DFT results

## TiMo2TaSi4 [Pmm2], +1.2% biaxial strain in the (100) plane
r²SCAN results
volume: 15 Å³ per atom

## BaSr3Pt4Te4 [C2/m], under uniaxial strain of +0.5% in the [010] direction
SG4 results
computed band gap: 0.0 eV

## Pb2TiO3F2 [P4/nmm]
HSE06 results
density: 7.865 g/cm³
mean distance to the nearest neighbour: 2.160 Å
lattice constant a: 3.831 Å
lattice constant c: 15.78 Å
mean distance from the Pb site to its first shell of neighbours: 2.608 Å

## Ni2Au [P-3m1], lattice fixed to that of Rh2Au
r²SCAN results
mean distance to the nearest neighbour: 2.565 Å
mean distance from the Ni site to its 12 nearest neighbours: 2.734 Å

## MgMn2O4 [R3m]
PBEsol results
remark: not the ground state
magnetic moment: 0.9 μB per atom
experimental value: MgMn2O4 (phase not stated): saturation moment per atom = 0.029 μB (4.2 K, approximate)

## Co2Pt2Ni [Imm2], (001)-plane biaxial strain: -2.25%
r²SCAN results
density of states within about 0.2 eV of the Fermi level: 0.885 states/eV per atom
spin polarisation near the Fermi level: -66.89 %
largest spin moment on one atom: 2.015 μB

## LiAlSiS4 [I-4]
PBEsol+D3(BJ) results
remark: doubtful
hole mass (harmonic mean over directions): 1.551 m_e

## Hg2Zn5S7 [I-4m2], (001)-plane biaxial strain: -3%
PBEsol results
electron effective mass: 0.13 electron masses

## HfZrCr6N8 [Fmmm]
SevenNet-0 (machine-learned potential) results
remark: not the ground state
volume: 9 Å³ per atom

## CaFeBi2O6 [R3]
LDA results
formation energy: -1.8 eV per atom

## TaCo2 [Fd-3m], lattice fixed to that of PuCo2
r²SCAN results
remark: doubtful; without LO-TO splitting
highest zone-center phonon: 291 cm⁻¹

## TiSiC2 [P63mc], +1.5% strain along [11-20], no Poisson relaxation
HSE03 results
computed smallest direct gap: 1.843 eV

## RbK4AuAs2 [R-3m]
HLE16 results
remark: doubtful
hole mass (harmonic mean over directions): 1.443 m_e

## BaZnSb2 [P4/nmm]
HSE12s results
volume: 30 Å³ per atom

## In [Im-3m]
HSE06 results
volume: 27 Å³ per atom
experimental value: In (I4/mmm): volume = 25.49 Å³/atom (diffraction)

## W3Mo4 [Fmm2], +1.6% uniaxial strain along [001], other dimensions held
MACE-MPA-0 (machine-learned potential) results
energy relative to the unstrained cell: 6.112 meV/atom
uniaxial stress, positive in tension: 7.520 GPa

## Ta3In2Se6 [R32]
PBEsol results
formation energy: -0.7 eV per atom

## AlGaS2Te [Pmm2], +1.5% shear strain between [100] and [001]
HSE06 results
computed band gap: 3.2 eV

## Sb2S2Se [R-3m]
HLE17 results
hole mass (harmonic mean over directions): 0.711 m_e

## B1 indium phosphide, (001)-plane biaxial strain: -0.5%
PBEsol results
density of states within about 0.2 eV of the Fermi level: 0.520 states/eV per atom
mean Fermi velocity: 7.558 10⁵ m/s
energy relative to the unstrained cell: 0.588 meV/atom
mean in-plane stress, positive in tension: -0.889 GPa

## RbMgSb [P4/nmm]
PET-OMAD-S (machine-learned potential) results
shear modulus (Hill average): 12.94 GPa
Young's modulus (Hill average): 32.24 GPa
elastic constant C11: 45.57 GPa
elastic constant C12: 8.88 GPa
elastic constant C13: 13.03 GPa
elastic constant C33: 30.95 GPa

## SiO2 [Ama2], at 8 GPa
mBJ results
electron effective mass: 0.60 electron masses
experimental value: SiO2 (amorphous): electron mass = 0.5 m_e (film, tunnelling effective mass, thermally grown thin oxide, Fowler-Nordheim tunnelling)

## MgMn2GeO6 [R3]
r²SCAN results
lattice constant a: 4.977 Å
lattice constant c: 13.87 Å
density: 5.069 g/cm³
mean distance to the nearest neighbour: 1.915 Å

## antimony [C2/m]
r2SCAN+D3(BJ) results
bulk modulus: 38 GPa
experimental value: Sb (R-3m): bulk modulus = 42 GPa (298 K)